Computed values

Task: estimate the r2SCAN+rVV10 result for Cr1 N4 S1 Zn4 in I-4.
Answer: atomic volume 12.4 Å³/atom

Task: estimate the r2SCAN+rVV10 result for Mg27 S4 Te23 in F-43m.
Answer: atomic volume 31.6 Å³/atom

Q: What does DFT-r2SCAN give for Mn2AsTe in I-42d?
A: The atomic volume is 27.5 Å³/atom.

In the lab, SnWO4 (Pnna) shows a volume of 13.65 Å³/atom (diffraction).
Q: What does DFT-r2SCAN give for SnWO4 in P213?
A: The atomic volume is 16.6 Å³/atom.